Compound	Symmetry	Case	expt.	Theory	Mean atomic volume [Å³/atom]
InGaAl₂AsSb₃	Pm	ε_[010] = -2%, uniaxial	-	MACE-MPA-0 (machine-learned potential)	29.4
TiHfO₄	Pnc2	-	-	GGA-PBE	11.6
SrNi₂Ge₂	I4/mmm	ε_[001] = +2%, uniaxial	-	GGA-PBE	18.4
SiO2	P6222	+1% uniaxial strain along [0001]	unstrained SiO2 (P6222): volume 13.23 Å³/atom (diffraction)	Tersoff (force field)	14.3